1. PtS$_2$ (No. 164), under uniaxial strain of +2% in the [1$\bar{1}$00] direction: optB88-vdW lowest zone-center optical phonon frequency (negative if imaginary) 282.6 1/cm
2. HfZr$_4$CN$_4$ (No. 160), ε$_{biax}$ = +3% in the (0001) plane: DFT-PBE lattice parameter a 3.360 Å, cell length c 39.05 Å, crystallographic density D$_x$ 7.980 g/cm^3, mean nearest-neighbour distance 2.315 Å, minimum first-shell distance around Hf 2.291 Å, longest Hf–neighbour distance in the first coordination sphere 2.294 Å
3. SrGeTi$_2$O$_6$ (No. 99): MACE-MPA-0 (machine-learned potential) (remark: doubtful: it relaxed to a cell whose proportions differ from the given one's by over 8%) G$_{Hill}$ 38.70 GPa, polycrystalline Young's modulus (Hill) 97.75 GPa, second-order elastic constant C$_{11}$ 205.4 GPa, second-order elastic constant C$_{12}$ 30.65 GPa, second-order elastic constant C$_{13}$ 38.58 GPa, second-order elastic constant C$_{33}$ 68.24 GPa
4. LaSi$_2$TaO$_8$ (No. 119): revPBE (remark: doubtful) hole conductivity effective mass (directional harmonic mean) 1.574 mₑ
5. CrO (P42/mmc), -0.8% biaxial strain in the (001) plane: DFT-PBEsol theoretical VBM–CBM gap 0.33 eV
6. TaW2ReSe8 (Pmm2): PBE+D3(BJ) longest Se–neighbour distance in the first coordination sphere 2.567 Å
7. SrZn$_{13}$ (No. 226), ε$_{biax}$ = -2% in the (001) plane: MACE-MPA-0 (machine-learned potential) E$_{strain}$ 5.850 meV atom⁻¹, average in-plane stress (σ$_{xx}$ + σ$_{yy}$)/2 (tensile > 0) -2.960 GPa
8. Ba$_2$LiScO$_4$ (No. 123), ε$_{biax}$ = -0.5% in the (001) plane: RPBE hole conductivity effective mass (directional harmonic mean) 0.968 mₑ
9. hcp Ir: DFT-PBEsol (remark: without LO-TO splitting) ω$_{max}$(Γ) 206 1/cm
10. CdI2-type PtSe$_2$, ε$_{biax}$ = +2.4% in the (0001) plane: DFT (LDA) lowest zone-center optical phonon frequency (negative if imaginary) 156.8 1/cm
11. KAgV3O7 (Fmmm): PBE+U largest atomic spin magnetic moment 1.100 Bohr magnetons
12. TiPO4 (Cmcm), +1% biaxial strain in the (010) plane: PET-OMAD-S (machine-learned potential) volume per atom 10.7 Å^3/atom [expt.: unstrained TiPO4 (Cmcm): volume 11.09 Å³/atom (diffraction)]